DFT results

Ba3MgSe4 (Pm-3m) | r2SCAN | average volume per atom: 33.7 A^3/atom
Pb3CdS2Se2 (R3m), -3% uniaxial strain along [11-20] | HSE06 (remark: without LO-TO splitting) | highest phonon wavenumber at q = 0 (without LO–TO splitting): 248 cm-1
Mg4CdZnO6 (P2/m) | PBEsol | εs: 17.1
Ti2Se (P4/nmm), on the lattice of Zr2Se | HSE12s+SOC | electronic density of states near the Fermi level (within about 0.2 eV): 0.248 states/eV per atom
Zn2Ge2PAs3 (C2) | PBEsol | average volume per atom: 21.6 A^3/atom
Cs2NaTaTe4 (I-42m) | TM | hole effective mass (harmonic mean over directions): 0.797 m_0
SrCaSn (Pnma) | r2SCAN | largest normal-mode wavenumber at the simulation cell's Brillouin-zone center: 189.3 cm-1
CoNi2Ga (P4/mmm), -3% uniaxial strain along [001] | PBEsol+DMFT | largest local d moment surviving at long times in the paramagnet: 1.287 μ_B | instantaneous d-shell moment (maximum over sites): 1.710 μ_B | quasiparticle mass renormalisation: 3.521
SrZrSb (I4/mmm) | MACE-MPA-0 (machine-learned potential) | lowest zone-centre optic mode frequency (negative when imaginary): 71.90 cm-1
2H-silver aluminate, +0.75% biaxial strain in the (11-20) plane | GAM | εs: 11.2
Ti2Ni (I4/mmm), +2.4% biaxial strain in the (001) plane, other dimensions held | PET-OMAD-S (machine-learned potential) (remark: without LO-TO splitting) | highest phonon wavenumber at q = 0 (without LO–TO splitting): 298 cm-1
Mg4Cu3Ga (P4/mmm) | r2SCAN | E_form: -0.08 eV/atom
ordered Hf0.75Ti0.25O2 (C2/m), on the lattice of Hf3ZrO8 | r2SCAN | lowest zone-centre optic mode frequency (negative when imaginary): -109.8 cm-1
CuBiZrS4 (Imma), at 1 GPa | SevenNet-0 (machine-learned potential) | average volume per atom: 22.2 A^3/atom
aluminum (I4/mmm) | LDA | average volume per atom: 16.3 A^3/atom; vs measured: Al (Fm-3m): volume = 16.60 Å³/atom (diffraction)
Ca2BiSbO6 (C2/m) | PBEsol (remark: doubtful) | hole effective mass (harmonic mean over directions): 1.283 m_0